Simulation summary

We ran r2SCAN on C₂Hf₂Ti (C2/m) and found that its heat of formation is -0.87 eV/atom. We ran r2SCAN (on a learned potential's structures, which DFT didn't relax again where its forces were small, with any size correction from that potential's own relaxations) on La₂O₄Sr (I-42d) and found that its 3D percolation barrier for interstitial H migration is 0.5 eV. When LiOs₄Ta₃ (P4/mmm) is calculated with r2SCAN, the B0 is 269 GPa. When a H interstitial (Hᵢ) in AlN₂Ti₃ MAX phase is calculated with r2SCAN, the binding energy (BE) of one additional H atom is 0.05 eV, the effective volume of one added hydrogen atom is 1.3 Å^3 and the difference in total cell magnetic moment (with minus without one interstitial H atom) is 0.00 Bohr magnetons. When HfNO₃Ta (P2₁/c) is calculated with r2SCAN, the B0 is 255 GPa. We ran r2SCAN on Ba4La2Cu5TaO14 (P4/mbm) and found that its D_calc is 6.90 g/cm^3, its energy relative to the most stable decomposition products is 0 meV/atom, its E_coh is 5.60 eV/atom and its D(EF) is 0.11 per eV per atom. When CoNi₂V (Cmcm) is calculated with r2SCAN, the modulus of rigidity is 106 GPa and the elastic modulus is 275 GPa. When GaNaSe₅Zn₃ (P2₁3) is calculated with r2SCAN+rVV10, the D_calc is 5.03 g/cm^3, the energy relative to the most stable decomposition products is 42 meV/atom and the E_coh is 3.13 eV/atom. When dilute-limit Cu incorporation in Co₄Ir₅ (Immm) is calculated with r2SCAN, the E_sol(Cu) is 0.25 eV, the E_sol(Cu) at the solubility limit is 0.25 eV, the misfit volume of Cu is 1.2 Å^3 and the enthalpy of solution at saturation relative to that from the pure element is 0.00 eV. When CoNi₃Pd₄Sn₈Zr₈ (I-4m2) is calculated with r2SCAN, the modulus of rigidity is 61 GPa and the elastic modulus is 158 GPa. We ran r2SCAN+rVV10 on GaAl6Sb7 (I-4m2) and found that its net magnetization is 0.00 μB/atom. We ran r2SCAN on 3R-CuLaO₂ and found that its volume per atom is 18.1 Å3/atom. Measurements on it find a volume of 18.10 Å³/atom (diffraction). We ran HSE06 on BeMg₂Te₄Zn (I-4) and found that its calculated minimum direct energy gap is 3.11 eV. When the (001) Ru₂Si₂U surface (I4/mmm) is calculated with r2SCAN (remark: on (001), next to Si and U), the energy of dissociatively adsorbed H₂ with adjacent fragments, using the r²SCAN functional is -1.09 eV. When CdH₂Rb₂Te₂Zn (Pna2₁) is calculated with an optimally tuned hybrid with spin-orbit coupling, the calculated band gap is 3.27 eV. We ran r2SCAN on In2(CN2)3 (C2) and found that its heat of formation is 0.00 eV/atom. We ran r2SCAN on Ag₆Au₅B₄Pt₁₉ (Pm) and found that its heat of formation is -0.12 eV/atom. We ran r2SCAN on the (210) CuGe₄Te₄ surface (P-43m) (remark: perhaps lowered by a distortion) and found that its γ_surf is 0.16 J/m2. When As₁₀Fr₃Ga₁₃ (Pm-3) (spin polarisation off) is calculated with r2SCAN+rVV10, the heat of formation is -0.38 eV/atom. When Au₂Hf₂Os₂Ti (I4/mmm) is calculated with r2SCAN, the net magnetization is 0.00 μB/atom. We ran r2SCAN on Sb₃TeTi₄ (P6₃/mmc) and found that its volume per atom is 22.2 Å3/atom. We ran r2SCAN on Ag₄O₁₂Si₅ (I-4) and found that its volume per atom is 23.0 Å3/atom. When a H interstitial (Hᵢ) in Al₄Ca₆Mg₁₉ (F-43m) is calculated with r2SCAN, the binding energy (BE) of one additional H atom is 0.69 eV, the effective volume of one added hydrogen atom is -8.2 Å^3 and the difference in total cell magnetic moment (with minus without one interstitial H atom) is 0.78 Bohr magnetons. We ran a learned potential, on a structure that the potential relaxed and DFT didn't on CaO₇Ti₁₂ (Pm) and found that its volume of the MLFF-optimized structure without DFT optimization is 13.18 Å3/atom, its energy of formation ΔEf from a machine-learned interatomic potential at the geometry optimized with that potential rather than DFT is -2.003 eV/atom and its MLIP energy above competing phases (MLIP-relaxed structure, no DFT relaxation) is 86 meV/atom.